{"compound": "CdSr2Sb2", "space_group": "Cmc2_1", "system": "(100) face, 9.5 Å thick film", "method": "DFT-r2SCAN", "ionization energy [eV]": 3.9}
{"compound": "ordered Ta2.5Nb0.5Rh", "space_group": "P-4m2", "system": "Ti atom occupying a Nb lattice site, on 1 of 4 sublattice sites", "method": "r²SCAN+SOC", "density of states within about 0.4 eV of the Fermi level [states/eV per atom]": 0.607}
{"compound": "Rh3Cr", "space_group": "I4/mmm", "system": "(100) face, 7.5 Å thick film", "method": "TASK", "remark": "doubtful", "density of states within about 0.2 eV of the Fermi level [states/eV per atom]": 1.165, "spin polarisation near the Fermi level [%]": 32.88, "largest spin moment on one atom [μB]": 3.776}
{"compound": "W2NbVO10", "space_group": "P4mm", "system": "neutral O-site vacancy (next to 1 V), 28-atom supercell", "method": "DFT-HSE06", "calculated widest gap near the Fermi level [eV]": 1.717, "calculated gap between filled and empty levels [eV]": 0.942, "net spin moment of the cell [μB]": 2, "largest spin moment on one atom [μB]": 1.989}
{"compound": "InSn2SbSe5", "space_group": "P2_1", "system": "Tl atom occupying a Sn lattice site (2-fold site), on 1 of 8 sublattice sites", "method": "rVV10", "substitution energy [eV]": 0.3}
{"compound": "Ga2ZnCu2Se2S3", "space_group": "Cm", "method": "DFT-PBEsol", "volume [Å³ per atom]": 20}
{"compound": "Ga2Sr2Ge", "space_group": "C2/m", "system": "(001) face, 10.5 Å thick film", "method": "DFT-PBEsol", "density of states within about 0.2 eV of the Fermi level [states/eV per atom]": 0.459}
{"compound": "VPd7", "space_group": "I4/mmm", "method": "DFT-PBEsol", "remark": "without LO-TO splitting", "highest zone-center phonon [cm⁻¹]": 230}
{"compound": "SrCaCr2O8", "space_group": "I-4m2", "method": "HSEsol", "electron effective mass [electron masses]": 1.28}
{"compound": "HfSn2S3Se3", "system": "neutral S vacancy (next to 1 Hf and 2 Sn) in a sheet, 27-atom cell, from the pure elements", "method": "TM", "remark": "doubtful: it includes the strain energy of another functional's geometry", "formation energy [eV]": 2.2}
{"compound": "Au3Sc", "space_group": "Pmmn", "system": "(100) face, 4.8 Å thick film", "method": "DFT-r2SCAN", "work function [eV]": 4.5}
{"compound": "Au6SrBa2", "space_group": "P6/mmm", "system": "(10-10) face, 14.3 Å thick film", "method": "WC", "work function [eV]": 3.0}
{"compound": "Ag5Cu4", "space_group": "I4/mmm", "system": "Ni substituting for Cu (8-fold site), 25% Ni", "method": "DFT-r2SCAN", "lattice constant a [Å]": 2.872, "lattice constant c [Å]": 31.75, "mean distance from the doped site to its 8 nearest neighbours [Å]": 2.435, "change in volume per atom [%]": -1.027}
{"compound": "NaHCl2", "space_group": "Pnnm", "method": "PET-MAD-S 1.6+D3(BJ) (machine-learned potential)", "volume [Å³ per atom]": 20}
{"compound": "AlYLa6", "space_group": "P4/mmm", "system": "neutral La-site vacancy (next to 8 La and 4 Y), 32-atom supercell", "method": "WC", "density of states within about 0.4 eV of the Fermi level [states/eV per atom]": 1.435}
{"compound": "Cu6CaSb4", "space_group": "P3", "system": "neutral Ca-on-Sb antisite (9-fold site), 33-atom supercell", "method": "r²SCAN+SOC", "density of states within about 0.4 eV of the Fermi level [states/eV per atom]": 0.345}
{"compound": "Al4Au3AgS2Te6", "space_group": "P1", "method": "DFT-HSE06", "remark": "doubtful: it includes the strain energy of another functional's geometry", "formation energy [eV per atom]": -0.5}
{"compound": "CdCu2SiS2Se2", "space_group": "C2", "system": "Tl atom occupying a Cd lattice site, on 1 of 4 sublattice sites", "method": "PET-OMat-S+D3(BJ) (machine-learned potential)", "substitution energy [eV]": 1.2}
{"compound": "TaLi2O3", "space_group": "C2/m", "method": "DFT-HSE06", "calculated widest gap near the Fermi level [eV]": 2.804, "calculated gap between filled and empty levels [eV]": 1.472}
{"compound": "Ru3Nb2Ti", "space_group": "P-3m1", "method": "vdW-DF3-opt2", "density of states within about 0.2 eV of the Fermi level [states/eV per atom]": 1.358}
{"compound": "NbTaY2O8", "space_group": "Cm", "method": "DFT-r2SCAN", "calculated widest gap near the Fermi level [eV]": 3.937, "calculated gap between filled and empty levels [eV]": 3.937}
{"compound": "Bi2Sc2La2P", "space_group": "I4/mmm", "system": "(100) face, 4.8 Å thick film", "method": "DFT-HSE06", "density of states within about 0.2 eV of the Fermi level [states/eV per atom]": 0.925}
{"compound": "Ga2In2PAs3", "space_group": "Pm", "system": "neutral In-site vacancy (next to 3 As and 1 P), 32-site supercell, all Δμ = 0 relative to the elemental phases", "method": "r²SCAN+rVV10", "remark": "doubtful: it includes the strain energy of another functional's geometry", "formation energy [eV]": 3.8}
{"compound": "Bi2CuAgSr2", "space_group": "Amm2", "method": "DFT-r2SCAN", "lattice constant a [Å]": 8.825, "lattice constant b [Å]": 4.783, "lattice constant c [Å]": 8.278, "density [g/cm³]": 7.267, "mean distance to the nearest neighbour [Å]": 3.013, "mean distance from Bi to its 3 nearest neighbours [Å]": 2.760}
{"compound": "clinoenstatite-type MgGeO3", "method": "HSEsol", "calculated widest gap near the Fermi level [eV]": 4.521, "calculated gap between filled and empty levels [eV]": 4.521, "experiment": "MgGeO3 (Pbca): optical gap 5.68 eV (polycrystal, 295 K, diffuse reflectance)"}
{"compound": "Co2ZrBSi", "space_group": "I4mm", "system": "Ga atom occupying a B lattice site, on 1 of 5 sublattice sites", "method": "r²SCAN+SOC", "remark": "doubtful: it includes the strain energy of another functional's geometry", "substitution energy [eV]": 1.1}
{"compound": "Ba2MgCu2", "space_group": "P4/mbm", "system": "neutral Cu vacancy, 40-atom cell, from the pure elements", "method": "DFT-HSE06", "remark": "doubtful: it includes the strain energy of another functional's geometry", "formation energy [eV]": 0.0}
{"compound": "Li2ReBr6", "space_group": "P-31m", "method": "HISS", "remark": "not the ground state", "calculated band gap [eV]": 3.3}
{"compound": "Ta2VN3", "space_group": "R32", "method": "optB86b-vdW", "calculated band gap [eV]": 0.0}
{"compound": "Al3ZnSc2", "space_group": "R-3m", "method": "LAK", "density of states within about 0.4 eV of the Fermi level [states/eV per atom]": 0.597}
{"compound": "HfTaSi", "space_group": "I4/mmm", "system": "(001) surface, 14.5 Å film", "method": "DFT-HSE06", "calculated band gap [eV]": 0.0}
{"compound": "CrCa2SbO6", "space_group": "P2_1/c", "method": "HSE12s", "calculated band gap [eV]": 4.5}